Computed values

tetragonal rutile vanadium dioxide was studied in DFT-LDA (remark: doubtful: it includes the strain energy of another functional's geometry), where its heat of formation equals -2.84 eV atom⁻¹. In experiments on it, the formation enthalpy is -713 kJ/mol (tetragonal).
WGe in P2_13 was studied in GGA-PBE, where its heat of formation equals 0.12 eV atom⁻¹.
WMoO6 in P4mm was studied in GGA-PBEsol, where its heat of formation equals -2.12 eV atom⁻¹.
Li2Ba2CS in P-6m2 was studied in DFT-LDA (remark: doubtful: it includes the strain energy of another functional's geometry), where its heat of formation equals -0.46 eV atom⁻¹.
Within r2SCAN meta-GGA, aluminum tantalate in Pbcn is found to have a heat of formation of -3.21 eV atom⁻¹.
Within rev-vdW-DF2, 3R-tungsten disulfide in R3m (remark: doubtful: it includes the strain energy of another functional's geometry) is found to have a heat of formation of -0.96 eV atom⁻¹. Experimentally, WS2 (P63/mmc) has a formation enthalpy of -0.89619 eV/atom (298 K).
Nb3TaC4 in R-3m was studied in vdW-DF-cx (remark: doubtful: it includes the strain energy of another functional's geometry), where its heat of formation equals -0.71 eV atom⁻¹.
Within r2SCAN meta-GGA, CuAg in R-3m is found to have a heat of formation of 0.14 eV atom⁻¹.
Within GGA-PBEsol, AlInSb2 in I-42d is found to have a heat of formation of -0.09 eV atom⁻¹.
Within PET-OMat-S+D3(BJ) (machine-learned potential), Sb4SeTe5 in P2/m is found to have a heat of formation of -0.16 eV atom⁻¹.
Within GGA-PBE, SiGeO4 in P63mc (remark: doubtful: it includes the strain energy of another functional's geometry) is found to have a heat of formation of -2.02 eV atom⁻¹.
collapsed tetragonal Ca122 was studied in GGA-PBEsol, where its heat of formation equals -0.58 eV atom⁻¹.
bismuth selenoiodide in Pnma was studied in MS2, where its heat of formation equals -0.47 eV atom⁻¹. Measurements on it find a formation enthalpy of -102.4 kJ/mol (powder, 298 K, EMF with an ionic-liquid electrolyte).
Within PBE+D3(BJ), Sb2STe2 in R3m is found to have a heat of formation of -0.17 eV atom⁻¹.
Within r2SCAN meta-GGA, SnZrHfGeO8 in Pmmm (remark: doubtful: it includes the strain energy of another functional's geometry) is found to have a heat of formation of -2.79 eV atom⁻¹.
ScAgP2S6 in P-31c was studied in DFT-LDA, where its heat of formation equals -0.81 eV atom⁻¹.
A 2D sheet of GaIn5Se6 in Cm (1L) was studied in SevenNet-l3i5+D3(BJ) (machine-learned potential), where its heat of formation equals -0.43 eV atom⁻¹.
Within PET-OMAD-S (machine-learned potential), In4AlGaAs6 in Cm is found to have a heat of formation of -0.25 eV atom⁻¹.
Within PET-OMAD-S (machine-learned potential), GaAlAs2 in P-4m2 is found to have a heat of formation of -0.37 eV atom⁻¹.
2D layered cesium antimony iodide was studied in r2SCAN meta-GGA, where its heat of formation equals -1.19 eV atom⁻¹.
antimony tribromide in C2/m was studied in DFT-LDA (remark: doubtful: it includes the strain energy of another functional's geometry), where its heat of formation equals -0.89 eV atom⁻¹. In the lab, SbBr3 (phase not stated) shows a formation enthalpy of -59.9 kcal/mol (298 K).
Within GGA-PBEsol, Sc2GaN3 in Cmc21 is found to have a heat of formation of -1.37 eV atom⁻¹.
Within GGA-PBE, Nb3B2 in P4/mbm (remark: doubtful: it includes the strain energy of another functional's geometry) is found to have a heat of formation of -0.69 eV atom⁻¹.
Within MACE-MPA-0 (machine-learned potential), Zr3O in P6_322 is found to have a heat of formation of -1.43 eV atom⁻¹.
Within PET-OMat-S+D3(BJ) (machine-learned potential), Ga2SeS in R3m is found to have a heat of formation of -0.63 eV atom⁻¹.
Within PBE+D3, fluorite-type lutetium dihydride in Fm-3m (remark: doubtful: it includes the strain energy of another functional's geometry) is found to have a heat of formation of -0.75 eV atom⁻¹. As measured, it has a formation enthalpy of -0.719 eV/atom.
TaNb3S8 in Cmmm was studied in r2SCAN meta-GGA, where its heat of formation equals -1.08 eV atom⁻¹.
Within DFT-LDA, Pb2Cs2BrCl5 in I4/mmm (remark: doubtful: it includes the strain energy of another functional's geometry) is found to have a heat of formation of -1.62 eV atom⁻¹.
BeGeAsP in Pm was studied in PET-OMat-S (machine-learned potential), where its heat of formation equals -0.17 eV atom⁻¹.
Within GGA-PBE, CaGa2As2 in R-3m is found to have a heat of formation of -0.64 eV atom⁻¹.
Within PET-OMAD-S (machine-learned potential), Cu2ClI in Pmc2_1 is found to have a heat of formation of -0.31 eV atom⁻¹.
Within SevenNet-0 (machine-learned potential), ZnMgSe2 in R3m is found to have a heat of formation of -0.98 eV atom⁻¹.